HSE06 hybrid DFT run on MnFe2PtPd2 (space group P4mm), constrained to the MnFe2PtNi2 lattice finished: calculated band gap Eg = 0.0 eV
DD-r2SCANH run on mercury(II) molybdate (HgMoO4) (space group P2/c) finished: calculated band gap Eg = 3.1 eV
HSE06 hybrid DFT run on CoMn (space group Pnma) finished: calculated band gap Eg = 0.0 eV
HSE06 hybrid DFT run on copper zinc germanium sulfide (Cu2ZnGeS4) (space group Ama2), (100) biaxial strain, ε = -1.5% finished: calculated band gap Eg = 0.0 eV [measured: unstrained Cu2ZnGeS4 (wurtz-stannite, Pmn21): band gap = 2.25 eV (direct)]
rVV10 run on CO2 (space group P42/mnm), at 2 GPa finished: calculated band gap Eg = 6.3 eV
MS0 run on AgSn2Se3 (space group Immm), -2% biaxial strain in the (001) plane finished: calculated band gap Eg = 0.0 eV
HSE06 hybrid DFT run on MgScIr4 (space group F-43m), constrained to the MgYIr4 lattice finished: calculated band gap Eg = 0.0 eV
revM11 run on Ag2SnSe3 (space group Cmc21) finished: calculated band gap Eg = 4.7 eV [measured: Ag2SnSe3 (phase not stated): band gap = 0.81 eV (293 K, photoelectric gap, photoconductivity)]
HSE06 hybrid DFT run on Zn2Si2P3Bi (space group C2) finished: calculated band gap Eg = 1.4 eV
GW (G₀W₀@r2SCAN) run on AuZnI3 (space group C2/m), on the lattice of InZnI3 (remark: doubtful: a control may not isolate what it is meant to, or may not be quite as described) finished: calculated band gap Eg = 4.0 eV
r2SCAN meta-GGA run on CdZn5S6 (space group R3), under uniaxial strain of +4.5% in the [11-20] direction finished: calculated band gap Eg = 2.3 eV
HSE06+D3 run on SnPt2S3Se3 (space group P3m1) finished: calculated band gap Eg = 1.2 eV
HSE06 hybrid DFT run on In6S7 (space group P21/m) finished: calculated band gap Eg = 0.8 eV [measured: band gap = 0.64 eV (single crystal, electrical conductivity and Hall coefficient against temperature)]
r2SCAN meta-GGA run on W2IrRh3Al2 (space group Fmm2) finished: calculated band gap Eg = 0.0 eV
r2SCAN+D3(BJ) run on Si3H10Cl2N2O4 (space group P-1) finished: calculated band gap Eg = 5.1 eV
HSE06 hybrid DFT run on UCuAs2 (space group P4/nmm), (001) biaxial strain, ε = +0.5% finished: calculated band gap Eg = 0.0 eV
PBE0 run on C2H6Se6 (space group P21/c), under uniaxial strain of -0.5% in the [010] direction finished: calculated band gap Eg = 2.0 eV
HSE06 hybrid DFT run on TiGeO4 (space group I-4) finished: calculated band gap Eg = 6.2 eV
HSE06 hybrid DFT run on CdGeIn2O5 (space group P3m1), constrained to the CdGeGa2O5 lattice finished: calculated band gap Eg = 1.3 eV
PBEsol+DMFT run on KFeO3 (space group R-3) finished: calculated band gap Eg = 1.1 eV
r2SCAN-L run on SnPbGe3Si (space group Cm), Cm order with 57% unlike pairs finished: calculated band gap Eg = 0.0 eV
HSE06 hybrid DFT run on SiC2N4 (space group Pn-3m) finished: calculated band gap Eg = 5.6 eV
SG4 run on Sc4AuAg2Cd (space group R-3m) finished: calculated band gap Eg = 0.0 eV
GW (G₀W₀@r2SCAN) run on C14H16Cl2N2O6 (space group P-1), pressure: 1 GPa finished: calculated band gap Eg = 4.0 eV
DFT (PBEsol) run on Ir8Ga (space group I4/mmm) finished: calculated band gap Eg = 0.0 eV
HSE12s run on Be2Hg3SSe4 (space group R3m) finished: calculated band gap Eg = 0.8 eV
DSH run on NaP3O8 (space group C2/m), under uniaxial strain of -3% in the [001] direction finished: calculated band gap Eg = 9.3 eV
DFT (PBEsol) run on Sc4Pd3 (space group R-3m) finished: calculated band gap Eg = 0.0 eV
HSE06 hybrid DFT run on MnGe2 (space group C2/m) finished: calculated band gap Eg = 0.0 eV
HSE06+D3 run on bromine (Br) (space group Cmce) finished: calculated band gap Eg = 2.9 eV
r2SCAN0 run on CCl3F3Si (space group C2/m), +2.4% strain along the [100] axis, no transverse cell relaxation finished: calculated band gap Eg = 9.0 eV
HSEsol+SOC run on Mg2InAl2 (space group P2/m) finished: calculated band gap Eg = 0.0 eV